Simulation summary

Q: What does r2SCAN+U give for V4MnO5 (P63/mmc)?
A: The calculated lowest direct bandgap is 1.84 eV.

Q: What does r2SCAN meta-GGA give for Be2(BO3)(NO3) (Pma2)?
A: The calculated lowest direct bandgap is 4.34 eV.

Q: What does r2SCAN meta-GGA give for Li3Ga3Ge2Si (P-4m2)?
A: The calculated lowest direct bandgap is 0.31 eV.

In experiments on Cr2CoO4 (Fd-3m), the band gap is 2.5 eV (single crystal, 10 K, optical conductivity onset from reflectivity).
Task: estimate the HSE06 hybrid DFT result for spinel Cr2CoO4 (Fd-3m).
Answer: calculated lowest direct bandgap 3.86 eV

Q: What does r2SCAN+U give for Fe4SrO7 (C2/c)?
A: The calculated lowest direct bandgap is 3.16 eV.

Q: What does HSE06 hybrid DFT give for Cs3KLiInSn3 (Cc)?
A: The calculated lowest direct bandgap is 1.18 eV and the calculated Eg (with SOC) is 1.17 eV.

Q: What does r2SCAN+U+rVV10 give for trirutile Ta2FeO6?
A: The calculated lowest direct bandgap is 2.09 eV.

As measured, Sb2Se2S (alloy, Pnma) has a band gap of 1.25 eV (nanostructure, optical absorption).
Q: What does HSE06 hybrid DFT give for Sb2Se2S (R-3m)?
A: The calculated lowest direct bandgap is 0.31 eV.

Task: estimate the r2SCAN+U result for MoFeZnO4 (Imma).
Answer: calculated lowest direct bandgap 1.41 eV

Q: What does r2SCAN meta-GGA give for BeCd2O3 (Pmc21)?
A: The calculated lowest direct bandgap is 0.98 eV.

Q: What does r2SCAN+U give for NdCrO4 (I41/amd) (remark: 4f levels left out)?
A: The calculated lowest direct bandgap is 0.46 eV.

Q: What does r2SCANh give for La2TiNbO3N3 (R3)?
A: The calculated lowest direct bandgap is 2.46 eV, the calculated Eg (with SOC) is 2.36 eV, the density is 6.60 g cm⁻³ and the energy above the convex hull of competing phases is 10 meV per atom.

Q: What does HSE06 hybrid DFT give for Sr4Sb2Te (I-42d)?
A: The calculated lowest direct bandgap is 2.00 eV.

Task: estimate the r2SCAN meta-GGA result for FeY2Li2S5 (P21/m).
Answer: calculated lowest direct bandgap 0.61 eV

Q: What does r2SCAN+rVV10 give for As4Te4 (P21/c)?
A: The calculated lowest direct bandgap is 0.79 eV.

Task: estimate the r2SCAN+U result for zircon-type ScAsO4 (spin-unpolarized).
Answer: calculated lowest direct bandgap 4.70 eV

Task: estimate the r2SCAN+U+rVV10 result for GaGeF7 (P21/c) (spin-unpolarized).
Answer: calculated lowest direct bandgap 4.82 eV

Task: estimate the HSE06 hybrid DFT result for In5Fe3O12 (P-6m2).
Answer: calculated lowest direct bandgap 3.09 eV

Q: What does r2SCAN+rVV10 give for Sc3BiTe6 (R3m)?
A: The calculated lowest direct bandgap is 0.99 eV.

Task: estimate the HSE06 hybrid DFT result for Rb3TlI4 (R-3m).
Answer: calculated lowest direct bandgap 4.08 eV

Task: estimate the r2SCAN meta-GGA result for BaWF8 (P4nc).
Answer: calculated lowest direct bandgap 3.81 eV

Task: estimate the r2SCAN+U+rVV10 result for WMn2O7 (C2/m).
Answer: calculated lowest direct bandgap 2.38 eV

Task: estimate the HSE06 hybrid DFT result for Zr2Na4Ge3O12 (R-3c).
Answer: calculated lowest direct bandgap 5.60 eV, density 3.90 g cm⁻³ and energy above the convex hull of competing phases 9 meV per atom

Task: estimate the r2SCANh result for ZrMnO3 (R3c).
Answer: calculated lowest direct bandgap 4.17 eV, density 5.34 g cm⁻³ and energy above the convex hull of competing phases 29 meV per atom